Simulation summary

Calculations on Mg2MnReN4 (I-42m) with r2SCAN yield a volume of 12.7 Å³/atom. When MnFeAl2 (alloy, Pm-3m) is measured, the saturation moment per atom is 0.4725 μB (5 K, vibrating sample magnetometry). Calculations on MnFeAl2 (Cmmm) with r2SCAN yield a net moment of 0.00 μB/atom. With r2SCAN, we obtain for Ni12ZnIn3 (P4/mmm) a magnetisation of 0.25 T and a spin polarisation at Fermi level of -62 %. Calculations on Y3MgCo8 (R3m) with r2SCAN yield a states at the Fermi level per eV per atom of its element (Y 4d) of 0.43 and a states at the Fermi level per eV per atom of its element (Co 3d) of 1.00. With r2SCAN shifted to the HSE06 gap+SOC, we obtain for Bi5Al3Br12 (R-3c) a refractive index at 589 nm (across c) of 2.21 and a refractive index at 589 nm (along c) of 2.79. Calculations on V6CrFe2 (P-3m1) with r2SCAN yield a mean Bader charge (V) of 0.34 e, a mean Bader charge (Cr) of -0.62 e and a mean Bader charge (Fe) of -0.71 e. Calculations on LaNi3Ge2 (P63/mmc) with r2SCAN yield a nearest neighbours (Ni–Ge) of 2.36 Å, a nearest neighbours (Ni–Ni) of 2.53 Å and a nearest neighbours (La–Ge) of 3.12 Å. With r2SCAN+SOC, we obtain for RbAgZrSe3 (P21/m) a valence spin splitting of 0.00 meV, a valence spin splitting coefficient α of 0.00 eV Å, a conduction spin splitting of 0.00 meV and a conduction spin splitting coefficient α of 0.00 eV Å. With r2SCAN, we obtain for AgTi3S6 (P-31c) a plasma frequency of 2.21 eV, a rms Fermi velocity of 3.03 ×10⁵ m/s, a resistivity times mean free path of 32.5 ×10⁻¹⁶ Ω m², a lowest plasma frequency of 1.04 eV, a highest plasma frequency of 2.60 eV and a resistivity times mean free path along best axis of 23.7 ×10⁻¹⁶ Ω m². With r2SCAN+rVV10, we obtain for Cs3AcPu2S6 (C2/m) a net moment of 0.00 μB/atom. Calculations on Mg2Ni2Sn (Immm) with r2SCAN yield a resistivity times mean free path along worst axis of 20.5 ×10⁻¹⁶ Ω m². With r2SCAN, we obtain for ZrTi6Bi6 (P6/mmm) a shear modulus of 54.9 GPa, a Young's modulus of 138 GPa, a Poisson ratio of 0.25, a density of 9.65 g/cm³, a hydrostatic bulk modulus of 93.0 GPa and a universal anisotropy index of 0.17. With r2SCAN, we obtain for BaSrTi2OSe2F2 (I4mm) a quadrupole coupling size (Sr) of 16.5 MHz, a highest NQR line (Sr) of 2.75 MHz, a field gradient Vzz (Ti) of 7.40 ×10²¹ V/m², a field gradient's asymmetry (Ti) of 0.04, a quadrupole coupling size (Ti) of 44.2 MHz and a highest NQR line (Ti) of 9.46 MHz. Calculations on Sr2PtIrN2 (Pmmm) with r2SCAN yield a mean Bader basin volume (Sr) of 17.3 Å³, a mean Bader basin volume (Pt) of 25.8 Å³, a mean Bader basin volume (Ir) of 26.4 Å³ and a mean Bader basin volume (N) of 12.6 Å³. With r2SCAN+rVV10, we obtain for C5H4O2S3 (P21/c) an electrons per atom (filled shells, S 3p) of 3.9 and a band centre from the valence band top (filled shells, S 3p) of -3.64 eV. With r2SCAN+rVV10, we obtain for Fr2Hg3Po2 (C2/m) a states at the Fermi level per eV per atom of its element (Hg 5d) of 0.00 and a states at the Fermi level per eV per atom of its element (Po 6p) of 0.012. Calculations on (NH4)4HgBr6 (P4/mnc) with r2SCAN+rVV10 yield an electron mass (in the ab plane) of 0.86 m_e and an electron mass (along c) of 0.24 m_e. With r2SCAN+rVV10, we obtain for Cs6MgCl8 (Fm-3m) a distance to the next valence band of 0.00 eV. Calculations on Cs3RbV2O7 (C2/m) with r2SCAN+SOC yield a valence spin splitting of 0.00 meV, a valence spin splitting coefficient α of 0.00 eV Å, a conduction spin splitting of 0.00 meV and a conduction spin splitting coefficient α of 0.00 eV Å. With r2SCAN+U shifted to the HSE06 gap, we obtain for La3CeO6 (R-3) a refractive index at long wavelengths of 1.93, an electronic permittivity of 3.73, a refractive index at 589 nm of 1.97, a birefringence at long wavelengths of 0.000, a birefringence at 589 nm of 0.003 and an onset of direct absorption at 1 per μm of 3.01 eV. With r2SCAN+rVV10, we obtain for Ba2NiAs2 (C2/m) a mean interband ε2 from 800 to 2500 nm of 9.5. Calculations on Mo3RhB3 (Cmcm) with r2SCAN yield a states at the Fermi level per eV per atom of its element (Mo 4d) of 0.75, a states at the Fermi level per eV per atom of its element (Rh 4d) of 0.61 and a states at the Fermi level per eV per atom of its element (B 2p) of 0.091. Calculations on LiGdOSe (P4/nmm) with r2SCAN yield a mean spins with what they induce (Gd) of 7 μB. Calculations on Sr2Pt4Zn3Sb (P-4m2) with r2SCAN yield an electrons per atom (filled shells, Sb 5p) of 3.8 and a band centre from the Fermi level (filled shells, Sb 5p) of -3.98 eV. Calculations on Ag4In (I4/m) with r2SCAN yield an interband ε2 (3 eV) of 5.7 and an interband ε2 (5 eV) of 2.9. With r2SCAN, we obtain for TaRu2Be (Fm-3m) an interband ε2 (0.5 eV) of 78, an interband ε2 (0.75 eV) of 19, an interband ε2 (1 eV) of 4.5, an interband ε2 (1.25 eV) of 4.3, an interband ε2 (1.5 eV) of 11 and an interband ε2 (2 eV) of 19. Calculations on Mo2Co3Ir3 (Pm) with r2SCAN yield a resistivity times mean free path along worst axis of 27.3 ×10⁻¹⁶ Ω m². With r2SCAN+rVV10, we obtain for LuBi3O4Cl4 (Amm2) a volume of 18.2 Å³/atom. Calculations on SmDyCF2 (P3m1) with r2SCAN yield an electron mass (in the ab plane) of 0.48 m_e and an electron mass (along c) of 0.85 m_e. With r2SCAN, we obtain for Sr8Pd2In (C2/m) a mean Bader basin volume (Sr) of 29.6 Å³, a mean Bader basin volume (Pd) of 56.2 Å³ and a mean Bader basin volume (In) of 76.8 Å³. With r2SCAN, we obtain for FeGa4Al (I4/mcm) a states at the Fermi level of 0.33 per eV per atom. Calculations on CoRh2 (Cm) with r2SCAN yield an energy of formation of 0.02 eV/atom.